Computed values

theta-Al2O3 (C2/m, monoclinic) by HSE06@PBE → calculated band gap 6.47 eV [measured: band gap = 7.4 eV (θ)]
monoclinic ordered HfS0.5Se1.5 (C2/m, monoclinic), two-dimensional structure, 1 layer by HSE06@PBE → calculated band gap 1.40 eV [measured: bulk HfS0.5Se1.5 (alloy, P-3m1): band gap = 1.35 eV (300 K, optical absorption edge)]
2H-AlP (10-10), 16.8 Å film by AM05 → calculated band gap 1.75 eV [measured: bulk AlP (F-43m): band gap = 2.45 eV (300 K, indirect absorption edge)]
1T-HfS2, two-dimensional structure, 4 layers by rev-vdW-DF2 → calculated band gap 1.15 eV [measured: bulk HfS2 (P-3m1): band gap = 1.9 eV]